Computed values

Experiment gives unstrained LuVO4 (I41/amd) a band gap of 3.79 eV (normal-incidence reflectance maximum). We ran r²SCAN on zircon-type lutetium orthovanadate (I4₁/amd) ((001) biaxial strain, ε = +1.5%) and found that its theoretical band gap E_g is 3.30 eV.
We ran r²SCAN on Ag₇Al₂ intermetallic (P-3m1) and found that its lattice parameter along the a axis is 4.574 Å, its cell length c is 8.338 Å, its mass density is 8.895 g/cm^3 and its average nearest-neighbor distance is 2.739 Å.
We ran HSE06 on Cd₄HgSe₂Te₃ (R3m) (4 GPa) and found that its ΔV/V_0 is -7.379 %.
When ZrTaNbWS8 (Cm) is calculated with r2SCAN+D3(BJ), the density of states within about 0.4 eV of the Fermi energy is 0.477 states/eV per atom.
We ran r²SCAN on Y₂Pt₃PdSn₂ intermetallic (P3m1) and found that its mass density is 11.40 g/cm^3, its average nearest-neighbor distance is 2.796 Å, its lattice parameter along the a axis is 4.533 Å, its cell length c is 9.060 Å and its ⟨d⟩ from the Sn site to its 6 NNs is 2.736 Å.
We ran PET-MAD-S 1.6+D3(BJ) (machine-learned potential) on barium strontium thallium iodide (BaSrTl₂I₆) (R3) and found that its ΔH_f is -1.70 eV/atom.
We ran HSE06 on potassium iron selenide (K₂FeSe₂) (Ibam) and found that its volume per atom is 29.4 Å³ per atom.
We ran r2SCAN+rVV10 on SnZrVTe6 (Cm) and found that its theoretical band gap E_g is 0.00 eV.
When lead mercury zinc selenide (PbHgZnSe₃) (P3m1) is calculated with GLLB-SC, the electron effective mass m* is 0.16 m₀.
We ran PBEsol on iron silicide (Fe₃Si₂) (R-3m) ((0001) biaxial strain, ε = -0.75%) (remark: doubtful) and found that its energy relative to the unstrained structure is 2.204 meV per atom.
When potassium aluminum telluride (KAlTe₂) (P4₂/m) is calculated with SevenNet-l3i5+D3(BJ) (machine-learned potential), the ΔH_f is -0.70 eV/atom.
We ran r²SCAN on GaAlBAs₃ (Cm) (cell parameters taken from GaAlBP₃) and found that its average nearest-neighbor distance is 2.130 Å.
When CoNi4Ru2Al4 (P3m1) (+1.5% shear strain between [11-20] and [1-100]) is calculated with HSE06, the density of states within about 0.4 eV of the Fermi energy is 0.278 states/eV per atom, the degree of spin polarisation around E_F is -3.86 % and the maximum atom-resolved spin moment is 1.598 μ_B.
As measured, Sb2SeTe2 (R-3m) has a band gap of 0.34 eV (296 K, optical transmission). We ran r2SCAN+D3(BJ) on tetradymite-type Sb₂SeTe₂ and found that its theoretical band gap E_g is 0.15 eV.
When MnPtPdCu (F-43m) is calculated with TASK (remark: not the ground state), the magnetic moment is 1.16 μ_B/atom.
When LaPbBi₂ intermetallic (P4/mmm) is calculated with r²SCAN (remark: doubtful), the density of states within about 0.2 eV of the Fermi energy is 0.603 states/eV per atom and the average band velocity magnitude at E_F is 6.942 10⁵ m/s.
We ran r2SCAN+SOC on Ti₅Sn intermetallic (Cmmm) and found that its volume per atom is 17.8 Å³ per atom.
When niobium tungsten aluminum boride (Nb₃WAl₂B₂) (P3m1) is calculated with r²SCAN, the mass density is 7.529 g/cm^3, the average nearest-neighbor distance is 2.362 Å, the lattice parameter along the a axis is 3.147 Å, the cell length c is 13.84 Å and the ⟨d⟩ from the W site to its 3 NNs is 2.166 Å.
When AlInB8P6Sb4 (Pm) (+1% uniaxial strain along [010]) is calculated with M06-SX, the theoretical band gap E_g is 0.89 eV.
When sodium lithium zinc telluride (NaLiZnTe₂) (P3m1) is calculated with HSE06, the electron effective mass m* is 0.14 m₀.
When Pd₂Cu₁₃ intermetallic (P-1) ((001) biaxial strain, ε = +3%) is calculated with PET-OMat-S (machine-learned potential), the energy relative to the unstrained structure is 9.650 meV per atom and the direction-averaged in-plane stress σ_ip (positive for tension) is 3.800 GPa.
When strontium hafnium titanium oxide (Sr₂HfTiO₆) (P4/mmm) (10 GPa) is calculated with PBEsol, the volume per atom is 12.2 Å³ per atom.
When SnTeS4 (P-1) (+1% biaxial strain in the (100) plane) is calculated with evGW@r2SCAN, the theoretical band gap E_g is 1.76 eV.
We ran r2SCAN+rVV10 on ZrTi₂Pt₂NiGe₃ (P1) (ordered, space group P1, 56% unlike pairs) (remark: doubtful: it includes the strain energy of another functional's geometry) and found that its energy relative to the Cm ordering is -3.007 meV per atom.